First-principles data

HfZr₂Ni₄Ge₂Si₂ (space group Immm) by r2SCAN -> mean atomic volume 14.4 Å³ per atom
Ta₂Se₃ (space group P2₁/m), -0.75% equibiaxial strain in (100) by r2SCAN -> unit-cell parameter a 6.634 Å, b-axis lattice constant 3.400 Å, c-axis length 9.200 Å, mass density 9.884 g/cm^3, nearest-neighbor distance averaged over all atoms 2.572 Å, min. Se–1NN distance 2.514 Å; vs measured: Ta2Se3 (P21/m): a = 6.495, b = 3.408, c = 9.206 Å (cell quoted from ICSD 42982, on the paper's own axes); unstrained Ta2Se3 (Mo2S3 type, P21/m): density 10.04 g/cm³ (X-ray density, X-ray diffraction)
Ti₂FeIr₂CuGa₂ (space group P-4m2) by PBEsol -> computed energy band gap 0.00 eV
HgMg₅Se₄Te₂ (space group P3m1) by EV93 -> harmonic mean of the directional hole effective masses 0.489 m0
Al₃AsSeS₂ (space group Cm) by rev-vdW-DF2 -> E_form -0.42 eV/atom
Cr₃NbHf₂N₆ (space group P3m1) by PET-OMat-S (machine-learned potential) -> lowest Γ-point phonon frequency excluding acoustic modes (imaginary reported as negative) 59.58 cm^-1
VCuAl (space group P4/nmm), -0.5% equibiaxial strain in (100) by BEEF-vdW -> mean atomic volume 13.6 Å³ per atom
Bi₂Sn₃Sb₆ (space group R3m), at p = 2 GPa by LDA -> DOS near EF (about ±0.4 eV) 0.390 states/eV per atom
Ru3Pt2Ag (space group Cm) by MS0 (remark: doubtful: it includes the strain energy of another functional's geometry) -> E_form 0.17 eV/atom
MgNbNi₂ (space group Fm-3m) by RPA@PBEsol (remark: doubtful: it includes the strain energy of another functional's geometry) -> E_form -0.14 eV/atom
NiInSn (space group R3m) by SevenNet-0 (machine-learned potential) -> mean atomic volume 20.5 Å³ per atom
ZnCoAl₄O₈ (space group F-43m) by r2SCAN+rVV10 -> harmonic mean of the directional hole effective masses 4.217 m0, largest on-site spin moment 2.524 μB
Y₆NiGe₂ (space group P-62m) by HISS -> DOS near EF (about ±0.2 eV) 0.990 states/eV per atom
Ni₂Cu₃ (space group Immm) by PBEsol -> E_form 0.01 eV/atom
C₈H₈BrNSe₂ (space group P2₁) by rVV10 -> average distance from the Se site to its first coordination shell 1.903 Å
Ti2PtNiSi2 (space group R3m) by BLYP -> E_form -0.80 eV/atom
Ru₇Ga₃ (space group C2/m), lattice fixed to that of Fe₇Ga₃ by MACE-MPA-0 (machine-learned potential) -> G_VRH 96.95 GPa, isotropic Young's modulus in the Voigt–Reuss–Hill (VRH) scheme 273.7 GPa, VRH Poisson's ratio 0.412, longitudinal sound speed in the polycrystalline material 7.253 km/s, aggregate shear-wave velocity VS 2.810 km/s, θD from the mean sound velocity 409.8 K
TlAu₂Sb (space group P4/mmm) by optB88-vdW -> mean atomic volume 25.0 Å³ per atom
NbGa₁₂ (space group Im-3) by PET-OMat-S (machine-learned potential) -> mean atomic volume 18.0 Å³ per atom
ordered Si₂.₅Ge₁.₅C (space group R3m) by WC -> computed energy band gap 0.00 eV
Pd2TeSeS2 (space group P1), P1 order with 44% unlike pairs by PET-MAD-S 1.6 (machine-learned potential) -> bulk modulus B 34 GPa
Fe₂CoPt₃ (space group Cmmm), at p = 10 GPa by r2SCAN -> maximum distance from Pt to its first-shell neighbors 2.679 Å, volume strain εV -3.999 %
AgTi7 (space group Fm-3m) by EAM (force field) -> mean atomic volume 18.0 Å³ per atom
CuBiTe₂ (space group I-42d) by PBEsol -> E_form 0.02 eV/atom; vs measured: CuBiTe2 (phase not stated): formation enthalpy -61.3 kJ/mol (298 K, EMF)